Calculated properties

Li$_{2}$ZnGeO$_{4}$ (Pc) | DFT (r2SCAN) | density ρ: 4.16 g/cm³ | energy relative to competing phases: -35 meV atom⁻¹ | energy of cohesion: 4.53 eV per atom
chalcopyrite GaAs$_{0.5}$P$_{0.5}$ | r²SCANh | theoretical min. direct gap: 2.20 eV | density ρ: 4.77 g/cm³ | energy relative to competing phases: 5 meV atom⁻¹; vs experimental value: GaAs0.5P0.5 (alloy, F-43m): smallest direct gap = 2.04 eV (polycrystal, 1e+17 carriers per cm³, 300 K, electroreflectance)
Ba5Sb3 (P4/mmm), no spin | DFT (r2SCAN) | ΔE$_{f}$: -1.13 eV per atom
CsB$_{6}$ (Pm-3m) | DFT (PBE) | volume: 11.8 Å^3/atom
MgSb$_{2}$O$_{6}$ (P-31m) | r²SCAN+U | ΔE$_{f}$: -1.98 eV per atom; vs experimental value: MgSb2O6 (P42/mnm): formation enthalpy = -1733 kJ/mol (at 298 K, from the Gibbs energy and entropy)
PdCd (P4/mmm) | DFT (r2SCAN) | modulus of rigidity: 46 GPa | E: 124 GPa
Be3As2 (I41/acd) | r²SCAN+rVV10 | volume: 14.7 Å^3/atom
Fe$_{3}$TiO$_{6}$ (P-1) | r²SCAN+U | maximum on-site magnetic moment: 3.94 Bohr magnetons | magnetization: 0.00 T | FM stabilisation energy against the most favourable competing order: -116 meV per magnetic atom
Na6TiI8 (Fm-3m) | DFT (r2SCAN) (remark: the magnetic order is undecided) | maximum on-site magnetic moment: 1.71 Bohr magnetons | magnetization: 0.04 T | FM stabilisation energy against the most favourable competing order: 0.0 meV per magnetic atom
Ba4Mo9S22 (P1) | r²SCAN+rVV10 | theoretical band gap: 0.23 eV
Li$_{2}$HfN$_{2}$ (P-3m1) | hybrid DFT (HSE06) | theoretical min. direct gap: 3.87 eV
Cr2F5 (C2/m) | r²SCAN+U | magnetization M: 0.00 μ_B/atom
K$_{3}$Mo$_{4}$O$_{12}$ (P4/mmm) | DFT (r2SCAN) | volume: 12.4 Å^3/atom
Ba$_{2}$CrOsO$_{6}$ (P6$_{3}$mc) | DFT (r2SCAN) | density ρ: 7.57 g/cm³ | energy relative to competing phases: -38 meV atom⁻¹ | energy of cohesion: 5.68 eV per atom
KSbP$_{2}$S$_{6}$ (P2$_{1}$) | hybrid DFT (HSE06) | theoretical band gap: 3.11 eV; vs experimental value: band gap = 2.9 eV (powder, 295 K, UV-vis diffuse reflectance)
trigonal Cs3Bi2Cl9 (P-3m1) | DFT (r2SCAN) | ΔE$_{f}$: -1.73 eV per atom
NbNiB$_{2}$ (Pnma) | DFT (r2SCAN) | bulk modulus B: 286 GPa
hexagonal YH$_{3}$ (P6$_{3}$cm) | GW (G0W0@r²SCAN) | theoretical band gap: 1.09 eV; vs experimental value: YH3 (P63cm): optical gap = 2.66 eV (at room temperature, by optical transmission, on an epitaxial film)
ordered Cs$_{0.5}$Li$_{0.5}$BeAs (P-3m1) | DFT (r2SCAN) | theoretical min. direct gap: 1.25 eV
CsCuS$_{2}$ (Immm) | DFT (r2SCAN) | volume: 28.1 Å^3/atom
Mn$_{5}$WO$_{12}$ (Cmmm) | DFT (r2SCAN) | density ρ: 6.08 g/cm³ | energy relative to competing phases: 25 meV atom⁻¹ | energy of cohesion: 5.31 eV per atom | density of states at the Fermi level: 0.14 per eV per atom
AlGeSbO$_{6}$ (P312) | r²SCAN, harmonic | r2SCAN-calculated lowest optical vibrational frequency at Γ (minus sign for imaginary modes): 216 1/cm | r2SCAN frequency of the highest-lying Γ phonon before the LO-TO correction: 766 1/cm | lowest wavenumber of the cell-doubling phonons calculated with r2SCAN (negative if imaginary): 129 1/cm | phonon ω$_{min}$ (r2SCAN, negative if imaginary, else 0): 0 1/cm | maximum phonon frequency (r2SCAN): 812 1/cm | r²SCAN mean phonon frequency: 458 1/cm
MnCrO$_{4}$ (I4$_{1}$md) | DFT (r2SCAN) | maximum on-site magnetic moment: 2.53 Bohr magnetons | magnetization: 1.04 T | absolute value of the spin polarization at E$_{F}$: 100 % | FM stabilisation energy against the most favourable competing order: 11 meV per magnetic atom; vs experimental value: Mn0.5Cr0.5O2 (alloy, orthorhombically distorted rutile, CaCl2 type, Pnnm): saturation moment per atom = 0.107 μB
BaI$_{2}$ (Pnma) | DFT (PBE) | ΔE$_{f}$: -1.83 eV per atom; vs experimental value: BaI2 (PbCl2 type, Pnma): formation enthalpy = -144 kcal/mol (298 K)